First-principles data

Experimentally, Nd2 Ni1 O4 (low-temperature tetragonal (LTT) Ruddlesden-Popper, P42/ncm) has an ordered moment of 3.2 μB (powder, for Nd, 1.5 K, earlier experiment). At the PBEsol+U level, tetragonal Nd2 Ni1 O4 (space group I4/mmm) (remark: not the ground state) shows a largest spin moment on one atom of 2.866 μB.

At the PBE+U level, BiFeTa2O8 (space group Cm) (+2% uniaxial strain along [010]) shows a largest spin moment on one atom of 4.224 μB.

At the DFT-PBEsol level, orthorhombic ordered Hf₀.₅Ti₀.₅NbO₄ (space group Cmm2) shows a largest spin moment on one atom of 0.488 μB.

According to PBE+U, rhombohedral Ba1 Mn2 Ni2 O8 (space group R3̄) has a largest spin moment on one atom of 1.850 μB.

According to DFT-r2SCAN, LiNbO3-type InFeO₃ (space group R3c) (+2% biaxial strain parallel to (112̄0)) (remark: not the ground state) has a largest spin moment on one atom of 4.134 μB, an energy relative to the unstrained cell of 6.676 meV/atom and a mean in-plane stress, positive in tension of 4.777 GPa.

According to PBE+U, CuZnO2 (space group P-4m2) has a largest spin moment on one atom of 0.583 μB.

According to DFT-r2SCAN, Na2AgMnO3 (space group P42/mnm) has a largest spin moment on one atom of 3.510 μB.

According to DFT-PBE, hexagonal Ca1 Cr1 Si1 (space group P6₃/mmc) has a largest spin moment on one atom of 3.490 μB.